First-principles data

Q: What does LDA give for a Na4OBr2(001) slab in I4/mmm (21.8 Å thin film)?
A: The surface energy is 0.2 J/m2.

Task: estimate the r2SCAN result for a NiAl6(11-20) slab in R-3m (7.1 Å thin film).
Answer: work function 4.2 eV

Q: What does LDA give for Ge8S4Te3Se in Cm (remark: doubtful)?
A: The mean electron mass is 0.21 m_e.

Q: What does Stillinger-Weber (force field) give for Cd4S3Te in Amm2?
A: The volume is 27 Å³/atom.

Task: estimate the PBEsol result for the (11-20) surface of 15R-ZnS in R3m (5.7 Å film).
Answer: surface energy 0.5 J/m2

Q: What does PBE give for Fe2Ni3 in C2/m?
A: The lattice constant a is 8.311 Å, the lattice constant b is 2.513 Å, the lattice constant c is 6.195 Å, the density is 8.502 g/cm³, the mean distance to the nearest neighbour is 2.496 Å and the β of the conventional cell is 119.7 °.

Q: What does LDA give for KLaTi2O6 in Amm2?
A: The lattice constant a is 7.747 Å, the lattice constant b is 5.447 Å and the lattice constant c is 5.447 Å.

Q: What does PBE give for a substitutional Ti impurity at the Cr site in a sheet of CrCl3 (1 of 8 replaced)?
A: The substitution energy is -1.8 eV.

Q: What does PBE give for NbMoN2 in P3m1?
A: The lattice constant a is 2.901 Å and the lattice constant c is 11.53 Å.

Task: estimate the SevenNet-l3i5+D3(BJ) (machine-learned potential) result for N-phase NaNbO3.
Answer: bulk modulus 109 GPa
In the lab, NaNbO3 (Pbcm) shows a bulk modulus of 157.5 GPa (298 K).

Task: estimate the LDA result for NbSSe in P6_3mc.
Answer: density of states within about 0.2 eV of the Fermi level 0.912 states/eV per atom

Q: What does PBEsol give for orthorhombic Cu2GeSe3?
A: The energy of formation is -0.2 eV/atom.
In the lab, it shows a formation enthalpy of -173.9 kJ/mol (298 K, EMF).

Q: What does LDA give for a Ga3AlN3P(010) slab in Cm (5.0 Å thin film)?
A: The electron affinity is 4.3 eV.

Q: What does r2SCAN give for F substituting for O in ThO2 in Fm-3m (1 in 16)?
A: The net spin moment of the cell is 1 μB and the largest spin moment on one atom is 0.044 μB.

Q: What does PBEsol give for a neutral Pb vacancy in Y2Pd2Pb in P4/mbm (30-atom cell)?
A: The density of states within about 0.4 eV of the Fermi level is 0.578 states/eV per atom.

Task: estimate the PBE result for a ferroelectric NaNO2(110) slab (11.9 Å thin film).
Answer: electron affinity 3.3 eV

Q: What does PBE give for C substituting for N (next to 1 Mo and 2 W) in WMo2AlN4 in P1 (1 in 12)?
A: The lattice constant a is 3.102 Å, the lattice constant b is 5.844 Å, the lattice constant c is 6.322 Å, the mean distance from the doped site to its 3 nearest neighbours is 2.076 Å and the change in volume per atom is -0.504 %.

Q: What does PBE+D3(BJ) give for LiC12 in P6/mmm?
A: The energy of formation is -0.1 eV/atom.

Q: What does LDA give for a CuGaAl(110) slab in F-43m (12.2 Å thin film)?
A: The work function is 4.7 eV.

Q: What does HSE06 give for W4MoS10 in Cm?
A: The calculated widest gap near the Fermi level is 1.502 eV and the calculated gap between filled and empty levels is 1.502 eV.

Q: What does HSE06@PBE give for ZrSnGeSi3N8 in R3m?
A: The calculated widest gap near the Fermi level is 2.193 eV and the calculated gap between filled and empty levels is 2.193 eV.

Task: estimate the LDA result for costibite CoSbS in Pmn21.
Answer: volume 16 Å³/atom
In the lab, it shows a volume of 17.15 Å³/atom (diffraction).

Task: estimate the PBEsol result for a neutral C vacancy (next to 2 C and 2 Si) in C3Si in P-4m2 (+1% biaxial strain in the (001) plane, 32-atom supercell) (remark: doubtful: the moment doesn't fit the electron count, so bands are partly filled on this k-mesh).
Answer: net spin moment of the cell 0.932 μB and largest spin moment on one atom 0.143 μB

Task: estimate the HSEsol result for a cubic BSb(110) slab (7.5 Å thin film).
Answer: ionization energy 5.3 eV

Task: estimate the PBE result for a neutral H interstitial in rock-salt ScP (32 atoms per supercell).
Answer: density of states within about 0.4 eV of the Fermi level 0.148 states/eV per atom

Q: What does r2SCAN give for a neutral Hf antisite on the Ta site in HfTaNbC3 in Imm2 (30 atoms per supercell)?
A: The density of states within about 0.4 eV of the Fermi level is 0.269 states/eV per atom.

Q: What does PBEsol give for an Al2NP(100) slab in P-4m2 (16.0 Å thin film)?
A: The electron affinity is 4.2 eV.

Task: estimate the HSE06 result for cubic perovskite SrFeO3.
Answer: largest spin moment on one atom 3.721 μB
In the lab, it shows an ordered moment of 2.7 μB (cubic perovskite, for Fe, spiral order, near-stoichiometric oxygen).

Task: estimate the GFN1-xTB (tight binding) result for In2AlGaP3As in Cm.
Answer: shear modulus (Hill average) 25.98 GPa, Young's modulus (Hill average) 69.29 GPa, energy of mixing from In2Ga2P3As and In2Al2P3As in the Cmm2 structure -18.28 meV/atom, Poisson's ratio (Hill average) 0.334, Vickers hardness (empirical estimate) 3.922 GPa and longitudinal speed of sound in a polycrystal 4.925 km/s

Task: estimate the PBE result for Ga3Al2P2As3 in R3m.
Answer: volume 23 Å³/atom

Q: What does r2SCAN give for a NaSbSSe(11-20) slab in R3m (10.2 Å thin film)?
A: The calculated smallest direct gap is 1.278 eV.

Q: What does rev-vdW-DF2 give for a 2D sheet of brucite-type H2FeO2 (number of layers: 3)?
A: The net moment is 0.8 μB/atom.